Simulation summary

r2SCAN meta-GGA gives CaPdCd [Pnma] a calculated energy band gap of 0.00 eV.
HSE06 hybrid DFT gives CrAlO3 [R-3] a calculated energy band gap of 5.32 eV.
r2SCANh predicts that zinc silicate [I-42d] has a calculated energy band gap of 4.40 eV. In the lab, Zn2SiO4 (willemite, R-3) shows a band gap of 5.4 eV.
G0W0 with spin-orbit coupling predicts that δ-calcium tellurite has a calculated energy band gap of 5.78 eV.
DFT (PBEsol) predicts that LaIr5 [P6/mmm] has a calculated energy band gap of 0.00 eV. Experimentally, it has a band gap of 0 eV (D2d, a metal, no gap).
r2SCAN meta-GGA predicts that TmRuP [Pnma] (remark: 4f levels left out) has a calculated energy band gap of 0.00 eV.
HSE06 hybrid DFT gives C22F14 [C2/m] a calculated energy band gap of 2.92 eV. Experimentally, C22F14 (P21/c) has a band gap of 2.5 eV (film, 10 nm).
HSE06 with spin-orbit coupling predicts that Pb3BaTe4 [Cmmm] has a calculated energy band gap of 0.47 eV.
r2SCAN+rVV10 predicts that AgCl2 [C2/m] has a calculated energy band gap of 0.42 eV.
r2SCAN+rVV10 gives RhPb15K8Cs8Cl48 [P-1] a calculated energy band gap of 1.09 eV.
r2SCAN meta-GGA gives ScYSe3 [Cmcm] a calculated energy band gap of 0.50 eV.
r2SCAN+D4 gives ScSe3 [Cmcm] a calculated energy band gap of 0.00 eV.
HSE06 hybrid DFT predicts that HfPd23Sr8O32 [I-4m2] has a calculated energy band gap of 0.00 eV.
HSE06 hybrid DFT predicts that ZnS2O6F2 [P-3] has a calculated energy band gap of 7.31 eV.
HSE06 hybrid DFT predicts that Nb2FeMg2O8 [C2/c] has a calculated energy band gap of 2.38 eV.
HSE06 hybrid DFT predicts that barium calcium carbonate [P21/m] has a calculated energy band gap of 6.72 eV.
HSE06 hybrid DFT gives GaCsO2 [Fd-3m] a calculated energy band gap of 4.83 eV.
HSEsol gives GaY3O6 [Cmc21] a calculated energy band gap of 5.48 eV. As measured, it has a band gap of 5.49 eV (powder, UV-visible absorption).
HSE06 hybrid DFT gives Cd2MgO3 [Cmc21] a calculated energy band gap of 2.26 eV.
r2SCAN+rVV10 predicts that MgCa3Se4 [P4/mmm] has a calculated energy band gap of 2.44 eV.
HSE06 hybrid DFT gives galena (lead sulfide) [Fm-3m] a calculated energy band gap of 0.80 eV. Experimentally, PbS (Fm-3m) has a band gap of 0.4 eV (galena).
HSE06 hybrid DFT gives Bi2Ge2S5 [P-3m1] a calculated energy band gap of 0.93 eV.
HSE06 hybrid DFT predicts that sodium orthovanadate [Pmn21] has a calculated energy band gap of 5.75 eV.
HSE06 hybrid DFT predicts that HgCuAgGeTe4 [I-4] has a calculated energy band gap of 0.48 eV.
r2SCAN meta-GGA predicts that Ho2TeS2 [Immm] (remark: 4f levels left out) has a calculated energy band gap of 2.15 eV.
HSE06 hybrid DFT gives SnMg2GeN4 [Pc] a calculated energy band gap of 3.08 eV.
HSE06 with spin-orbit coupling gives BiIn2P [I-42d] a calculated energy band gap of 0.06 eV.
HSE06 hybrid DFT predicts that Rb2Ge2O5 [C2/c] has a calculated energy band gap of 5.02 eV.
r2SCAN+rVV10 predicts that YInSe3 [Pnma] has a calculated energy band gap of 1.22 eV.
DD-r2SCANH with spin-orbit coupling gives perovskite GaYO3 [Pnma] a calculated energy band gap of 6.97 eV.
r2SCAN meta-GGA gives pentatantalum trisilicide [P-62m] (ISPIN = 1) a calculated energy band gap of 0.00 eV. Experimentally, Ta5Si3 (hexagonal, P63/mcm) has a band gap of 0 eV (metallic, no gap).
HSE06 hybrid DFT gives Tl4SnI6 [Pbam] a calculated energy band gap of 2.71 eV.